Simulation summary

DFT-PBEsol predicts that the La-Co-Ir compound LaCoIr₄ (Cmmm) (pressure: 10 GPa) has an a of 5.331 Å, a lattice constant b of 8.676 Å, a c-axis lattice parameter of 4.152 Å, a density ρ of 16.72 g/cm3, an average nearest-neighbor distance of 2.561 Å and a mean distance between the lanthanum site and the 18 closest atoms of 3.208 Å.

DFT (LDA) predicts that the hafnium vanadium titanium sulfide HfVTi₃S₁₀ (P3m1) has a total magnetic moment per atom of 0.07 μ_B/atom.

DFT-HSE06 predicts that the cadmium titanium oxide Cd₆TiO₈ (Fm3̄m) has a mean atomic volume of 13.5 Å^3/atom.

PBEsol+DMFT gives α-V2O5 (Pmmn) a calculated E_g of 2.62 eV. When V2O5 (Pmmn) is measured, the optical gap is 2.47 eV (orthorhombic alpha-V2O5, powder, UV-Vis absorption).

DFT-PBEsol gives the lanthanum platinum gallium silicide LaPtGaSi (Cmcm) an electronic density of states near the Fermi level (within about 0.2 eV) of 0.446 states/eV per atom, a Hill shear modulus of 56.07 GPa, an isotropic Young's modulus in the Voigt–Reuss–Hill (VRH) scheme of 144.1 GPa, a polycrystalline Poisson's ratio ν (Hill average) of 0.284, an aggregate compressional wave velocity V_P of 4.565 km/s and a transverse elastic wave velocity in the polycrystal of 2.506 km/s.

DFT-HSE06 predicts that Al₃Cu₃SeS₅ (P31m) has a density ρ of 4.150 g/cm3, an average nearest-neighbor distance of 2.315 Å, an a of 6.127 Å, a c-axis lattice parameter of 6.288 Å and a mean distance between the aluminum site and the 6 closest atoms of 2.450 Å.

PET-OMat-S (machine-learned potential) gives the zinc tin phosphide ZnSnP₂ (Aem2) a mean atomic volume of 23.3 Å^3/atom.

DFT-HSE06 predicts that the palladium silver antimonide Pd₂AgSb (P4/mmm) (remark: doubtful: it includes the strain energy of another functional's geometry) has a formation energy per atom of -0.40 eV atom⁻¹.

DFT-HSE06 gives TaWNiAl (F-43m) (remark: doubtful: it includes the strain energy of another functional's geometry) a formation energy per atom of -0.01 eV atom⁻¹.

PET-OMAD-S (machine-learned potential) gives the magnesium lead zinc telluride Mg₂PbZnTe₄ (Pm) a mean atomic volume of 33.0 Å^3/atom.

DFT (LDA) gives the Ni-Cu compound Ni₄Cu₅ (I4/mmm) (remark: doubtful: it includes the strain energy of another functional's geometry) a formation energy per atom of 0.03 eV atom⁻¹.

DFT-PBEsol gives the calcium gallium oxide Ca₆Ga₂O (Fm3̄m) a frequency of the lowest Γ-point optical mode (negative values denote imaginary frequencies) of -67.42 cm⁻¹.

DFT-HSE06 predicts that the cesium scandium manganese iodide CsScMnI₆ (P312) (biaxial ε_∥ = -1.5%, (0001) plane) has a maximum local spin moment of 4.510 μB.

DFT-HSE06 gives Y₂Co₄Si₃P (P4mm) (treated as non-magnetic) (remark: doubtful: it includes the strain energy of another functional's geometry) an energy relative to the ferromagnetically initialized state of 67.35 meV per Co atom.

vdW-DF-C09 predicts that cubic SrTiO₃ (shear strain of +1.5% between the [001] and [110] directions) has a calculated E_g of 1.80 eV. In the lab, unstrained SrTiO3 (Pm-3m) shows a band gap of 3.2 eV (298 K).

mBEEF predicts that Ca4Zn2N2AsP (Pm) (remark: doubtful: it includes the strain energy of another functional's geometry) has a formation energy per atom of -0.96 eV atom⁻¹.

DFT (LDA) predicts that Ta2Mo5 (C2/m) has a calculated E_g of 0.00 eV.

DFT-PBEsol predicts that fluorite-type FeSi₂ (biaxial ε_∥ = +0.5%, (111) plane) has a calculated E_g of 0.00 eV. When unstrained FeSi2 (β, Cmce) is measured, the band gap is 0.85 eV (direct, approximate).

PBEsol+SOC gives the Cr-Fe-Rh compound CrFe₂Rh (I4/mmm) (remark: doubtful) a total magnetic moment per atom of 0.60 μ_B/atom.

DFT-HSE06 predicts that the scandium hafnium nitride ScHf₂N₃ (P3̄m1) has a mean atomic volume of 11.5 Å^3/atom.

vdW-DF gives ordered Hg₀.₅Mg₀.₅Se (R3m) (lattice parameters set to HgMgS₂ values) a calculated lowest direct bandgap of 0.651 eV.

DFT-HSE06 gives the sodium strontium selenide Na₂SrSe₂ (P3̄m1) a mean atomic volume of 27.8 Å^3/atom.

WC gives MgMnSe2 (P-4m2) a total magnetic moment per atom of 1.25 μ_B/atom.

DFT-PBEsol predicts that the potassium magnesium bismuth bromide KMgBiBr₆ (P312) (pressure: 3 GPa) (remark: doubtful) has a directionally averaged hole effective mass (harmonic mean) of 2.250 m₀.

MS-PBEl gives In7P5As2 (I-4m2) (remark: doubtful: it includes the strain energy of another functional's geometry) a formation energy per atom of -0.22 eV atom⁻¹.

DFT-r2SCAN predicts that the scandium titanium tin nitride Sc₃TiSn₂N₂ (P3m1) (biaxial ε_∥ = +0.8%, (0001) plane) has a strain along the (0001) plane normal of -0.389 %.

r2SCAN+rVV10 predicts that CdGeI4 (C2/m) (at 8 GPa) has a calculated E_g of 1.70 eV.

DFT (LDA) gives the vanadium copper germanide VCu₂Ge (I4/mmm) (uniaxial strain ε = +2% along [110]) a mean atomic volume of 12.5 Å^3/atom.

DFT-r2SCAN predicts that In2Au4SbBi (Fmmm) (remark: doubtful: it relaxed to a cell whose proportions differ from the given one's by over 8%) has a mean atomic volume of 23.8 Å^3/atom.

DSH predicts that C₇H₇ClO₄ (P1̄) (biaxial ε_∥ = +1.5%, (010) plane) has a calculated lowest direct bandgap of 5.844 eV.

DFT-PBEsol predicts that the Co-Cu-Sn compound Co₃Cu₃Sn₂ (Pmmm) (uniaxial ε_[010] = +2%, ε_⊥ = 0) has a total magnetic moment per atom of 0.21 μ_B/atom.

rev-vdW-DF2 gives GaB₃N₄ (Imm2) a mean atomic volume of 10.5 Å^3/atom.